First-principles data

1. NaCl-type lithium bromide: DFT (PBE) V/N 20.9 Å3/atom [observed: volume = 20.81 Å³/atom (diffraction)]
2. filled skutterudite PrRu4P12: LAK K<sub>0</sub> 157 GPa [observed: bulk modulus = 207 GPa (filled skutterudite)]
3. rhombohedral NaYbS<sub>2</sub> (sodium ytterbium sulfide) (R-3m): revTPSS heat of formation -1.71 eV per atom
4. tetragonal Zr-Ga compound Zr<sub>2</sub>Ga (I4/mcm): BLYP unit-cell parameter a 6.787 angstrom, lattice constant c 5.535 angstrom [observed: a = 6.712, c = 5.443 Å (CuAl2 type)]
5. inverse Heusler CoFe<sub>2</sub>Ga: r2SCAN+rVV10 spin moment per Fe atom 2.77 μ_B, spin moment per Co atom 1.53 μ_B
6. RuIn3 (P42/mnm): RPBE heat of formation -0.13 eV per atom
7. cubic ErPdSb (erbium palladium antimonide) (F-43m): r2SCAN meta-GGA G<sub>iso</sub> 49.7 GPa, ν (polycrystalline) 0.288, elastic stiffness constant C<sub>12</sub> 71.3 GPa, elastic stiffness constant C<sub>13</sub> 71.3 GPa, elastic stiffness constant C<sub>44</sub> 53.9 GPa, elastic stiffness constant C<sub>66</sub> 53.9 GPa
8. tetragonal lead(II,IV) oxide: MS2 unit-cell parameter a 8.844 angstrom, lattice constant c 6.648 angstrom [observed: a = 8.806, c = 6.564 Å (tetragonal)]
9. NaCeP2Se6 (P21/c): r2SCAN+rVV10 spin moment per Ce atom 1.00 μ_B
10. K2PdSe10 (Pbam): rVV10 computed E<sub>g</sub> 0.55 eV
11. hexagonal BIn<sub>2</sub>O<sub>12</sub>P<sub>3</sub> (P6<sub>3</sub>/m), single point on the r2SCAN geometry: HSE06 hybrid DFT computed direct gap E<sub>g</sub>^dir 6.06 eV
12. Sr2Co2O5 (Ima2): r2SCAN+rVV10 V/N 13.1 Å3/atom [observed: volume = 13.36 Å³/atom (diffraction)]
13. monoclinic sodium trihydrogen selenite (P2<sub>1</sub>/c): revPBE (remark: it relaxed far from the starting structure) V/N 15.2 Å3/atom
14. orthorhombic Ba<sub>3</sub>Cs<sub>2</sub>O<sub>14</sub>P<sub>4</sub> (P2<sub>1</sub>2<sub>1</sub>2<sub>1</sub>), single point on the r2SCAN geometry: HISS computed direct gap E<sub>g</sub>^dir 7.50 eV
15. cubic nickel chromite: DFT (PBEsol) spin moment per Ni atom 1.21 μ_B, spin moment per Cr atom 2.16 μ_B [observed: NiCr2O4 (Fddd): ordered moment = 1.83 μB (for Ni, 2 K, neutron powder diffraction), ordered moment = 1.49 μB (for Cr, 2 K, neutron powder diffraction)]
16. orthorhombic CsGdZnTe<sub>3</sub> (cesium gadolinium zinc telluride) (Cmcm): LAK spin moment per Gd atom 7.04 μ_B
17. beta-gallium(III) nitride: revPBE+D3 TO phonon frequency at Γ 539 1/cm [observed: zone-centre TO phonon = 555 cm⁻¹ (zincblende, 298 K, Raman)]
18. thorianite (thoria): HSE06, corrected for spin-orbit coupling computed direct gap E<sub>g</sub>^dir 6.19 eV [observed: band gap = 5.75 eV]
19. rutile CrO2 (P42/mnm): MS2 speed of sound for longitudinal waves 9.21 km/s, transverse sound velocity v<sub>t</sub> 4.98 km/s, θ<sub>D</sub> 768 K
20. FeSb2O4 (P42/mbc): HSE06 hybrid DFT spin moment per Fe atom 3.47 μ_B [observed: ordered moment = 3.8 μB (for Fe, roughly, at 4.2 K, by neutron diffraction, on a powder)]
21. CsCl-type thallium(I) iodide: PET-OMAD, harmonic, on a structure that the potential relaxed and DFT didn't (remark: without LO-TO splitting) highest optical phonon frequency at Γ 30 1/cm [observed: zone-centre TO phonon = 52 cm⁻¹ (CsCl type)]
22. alpha-niobium dioxide (I4<sub>1</sub>/a): PBE0 high-frequency relative permittivity 6.68 [observed: electronic permittivity = 7.2 (low-temperature phase (distorted rutile), in the basal plane, 298 K, IR reflectance oscillator fit)]
23. hcp gadolinium metal (P6<sub>3</sub>/mmc): B3LYP V/N 35.2 Å3/atom [observed: volume = 33.10 Å³/atom (diffraction)]
24. rock-salt calcium selenide, cell and ions relaxed in r2SCAN+rVV10: G₀W₀@HSE06 computed direct gap E<sub>g</sub>^dir 5.08 eV [observed: smallest direct gap = 4.9 eV (at an unstated temperature)]